First-principles data

compound, symmetry, system, method, remark, result, measured
beta-LiAl, Fd-3m, +3% [111] uniaxial strain, PBE+D4, -, computed VBM–CBM gap 0.0 eV, "unstrained LiAl (NaTl type, Fd-3m): band gap 0 eV (metallic, no gap)"
Na3As-type Na3Sb, -, -, TASK, -, electron effective mass 0.20 m₀, -
antifluorite Na2S, -, -, PET-OMAD-S (machine-learned potential), -, Hill-averaged shear modulus GH 15.95 GPa; Young's modulus (Voigt–Reuss–Hill average) 40.27 GPa; second-order elastic constant C11 50.78 GPa; second-order elastic constant C12 16.93 GPa; second-order elastic constant C44 15.33 GPa; Γ-point frequency of the computational cell's topmost phonon branch 236.8 cm⁻¹, "C11 81.4 GPa (antifluorite), C12 33.4 GPa (antifluorite), C44 21.3 GPa (antifluorite)"
cubic Li2S, -, -, DFT (PBEsol), -, hole effective mass mh* harmonically averaged over directions 0.699 m₀; Hill-averaged shear modulus GH 33.62 GPa; Young's modulus (Voigt–Reuss–Hill average) 79.66 GPa; second-order elastic constant C11 85.86 GPa; second-order elastic constant C12 20.23 GPa, -
quartz (SiO2), P3121, +3% biaxial strain parallel to (0001), HSE06@PBE, -, "computed direct gap Eg,dir 7.826 eV", "unstrained SiO2 (P42/mnm): optical gap 8.75 eV (single crystal, 290 K, optical absorption threshold)"
N2 Ti1 W1, P-6m2, same cell size and shape as HfWN2, DFT (PBE), -, density of states within about 0.2 eV of the Fermi energy 0.136 states/eV per atom, -
hcp Cd, P63/mmc, -, DFT-LDA, without LO-TO splitting, highest optical phonon frequency at Γ 125 cm⁻¹, -
L10 PtZn, P4/mmm, -, DFT (PBEsol), -, volume 14 Å3/atom, volume 14.40 Å³/atom (diffraction)
In4SbAs3, P-43m, -, PBE+D3(BJ), -, enthalpy of mixing ΔH_mix from the F-43m end members InAs and InSb 16.84 meV per atom, -
C15 TaV2, -, 4 GPa, DFT (PBEsol), -, electron-phonon coupling parameter 0.834; mean free path of electrons at 300 K 1.693 nm, -
Mg1 Se2 Zn1, R-3m, "-3.6% strain along [0001], no Poisson relaxation", HSE06@PBE, -, "computed direct gap Eg,dir 1.443 eV", -
antifluorite Li2Se, -, -, r2SCAN meta-GGA, -, hole effective mass mh* harmonically averaged over directions 0.615 m₀, -
AlB2-type YB2, P6/mmm, -, DFT (PBEsol), -, second-order elastic constant C13 88.38 GPa; second-order elastic constant C33 346.9 GPa; second-order elastic constant C44 171.8 GPa; ν (Hill average) 0.147; longitudinal sound speed in the polycrystalline material 8.630 km/s; polycrystalline shear wave velocity 5.550 km/s, -
Al3AsSb2, P3m1, -3% uniaxial strain along [0001], DFT (PBEsol), -, "E_strain 7.685 meV per atom; uniaxial stress (+ tensile, − compressive) -2.955 GPa", -
C2 Mo1 Ti1, R-3m, -, r2SCAN meta-GGA, -, formation energy from the elements -0.6 eV atom⁻¹, -
Ge2SiC, P-4m2, -1% uniaxial strain along [001], PBE+D3, -, volume 17 Å3/atom, -
Cl3 I1 Rb4, Pm-3m, -, SCAN, doubtful: it includes the strain energy of another functional's geometry, formation energy from the elements -2.1 eV atom⁻¹, -
strontiofluorite (SrF2), -, -, DFT (PBEsol), -, ν (Hill average) 0.298; longitudinal sound speed in the polycrystalline material 5.244 km/s; polycrystalline shear wave velocity 2.814 km/s; Debye temperature from elastic wave velocities 371.4 K, "Poisson's ratio 0.29 (cubic, 293 K, polycrystal average from single-crystal data), longitudinal speed of sound 5.208 km/s (300 K, Hill average of single-crystal elastic constants), transverse speed of sound 2.844 km/s (fluorite, 300 K, Hill average of single-crystal constants, ultrasonic pulse), Debye temperature 378 K (cubic, single crystal)"
alpha-GeTe, R3m, "+3% biaxial strain parallel to (11-20), zero out-of-plane strain", DFT (PBEsol), -, E_strain 14.31 meV per atom; average in-plane stress (tensile positive) 2.671 GPa, -
fluorite-type CoSi2, Fm-3m, at 4 GPa, r2SCAN meta-GGA, -, density of states within about 0.2 eV of the Fermi energy 0.315 states/eV per atom; ⟨vF⟩ 7.962 10⁵ m/s; orientationally averaged unscreened plasma frequency 6.632 eV; orientationally averaged ρλ figure of merit 9.223 10⁻¹⁶ Ω m², CoSi2 (Fm-3m) at ambient pressure: plasma energy 5.8 eV (optical)
Ba1 Ga1 H1 Si1, Cm, -, PET-OMAD-S (machine-learned potential), -, volume 20 Å3/atom, Ba1 Ga1 H1 Si1 (P3m1): volume 21.11 Å³/atom (diffraction)
As1 Ba1 Cu1, P-6m2, -, DFT (PBEsol), -, volume 24 Å3/atom, -
Al1 N3 Sc1 Y1, P3m1, -2% biaxial strain parallel to (0001), SevenNet-l3i5 (machine-learned potential), -, volume 11 Å3/atom, -
wurtzite BP, -, -1.2% biaxial strain parallel to (11-20), DFT (PBEsol), -, volume 11 Å3/atom, unstrained BP (F-43m): volume 11.68 Å³/atom (diffraction)
Be, P63/mmc, 1.5 GPa, DFT (PBE), -, density of states within about 0.2 eV of the Fermi energy 0.059 states/eV per atom, -
Br1 Rb1, Fm-3m, same cell size and shape as KBr, GW (G₀W₀@PBE), -, computed VBM–CBM gap 7.2 eV, "unstrained Br1 Rb1 (rocksalt, Fm-3m): band gap 7.4 eV"
Al1 N2 Ru1, P-4m2, -, DFT-LDA, -, total magnetic moment per atom 0.1 μ_B/atom, -
wurtzite AlN, -, +1.5% [11-20] uniaxial strain, HSE06@PBE, -, computed VBM–CBM gap 5.4 eV, "unstrained AlN (wurtzite, P63mc): band gap 6.2 eV (298 K)"
defect chalcopyrite HgAl2S4, -, -, DFT (PBE), -, electron effective mass 0.25 m₀, -
beta-cristobalite-type GeO2, I-42d, -, r2SCAN meta-GGA, -, crystal density 3.604 g/cc; average nearest-neighbour interatomic distance 1.748 Å; lattice parameter along the a axis 5.059 Å; unit-cell edge length c 7.534 Å; mean distance between the germanium site and the 4 closest atoms 1.748 Å, GeO2 (phase not stated): density 4.228 g/cm³ (given as specific gravity)
F3 Li2 Na1, Immm, -, r2SCAN meta-GGA, doubtful: it includes the strain energy of another functional's geometry, enthalpy of mixing ΔH_mix from the Fm-3m end members LiF and NaF 49.31 meV per atom, -
B2 N1 P1, P3m1, -, DFT-LDA, -, lowest q = 0 optical phonon frequency ν_opt (minus sign if imaginary) 271.3 cm⁻¹, -